{"formula": "wurtzite CdS", "sg": "P63mc, No. 186", "xc": "CHGNet 0.3.0+D3(BJ) (machine-learned potential)", "V/N [Å³ per atom]": 25, "expt.": "volume = 25.12 Å³/atom (diffraction)"}
{"formula": "CrTi6C4Al", "sg": "P-6m2, No. 187", "case": "+0.5% isotropic strain within the (0001) plane", "xc": "MACE-MPA-0 (machine-learned potential)", "V/N [Å³ per atom]": 13}
{"formula": "VN", "sg": "P63mc, No. 186", "xc": "optB88-vdW", "V/N [Å³ per atom]": 11, "expt.": "VN (Fm-3m): volume = 8.79 Å³/atom (diffraction)"}
{"formula": "Li2SiO3", "sg": "Cmc21, No. 36", "xc": "MACE-MPA-0 (machine-learned potential)", "V/N [Å³ per atom]": 10, "expt.": "volume = 9.83 Å³/atom (298 K, diffraction)"}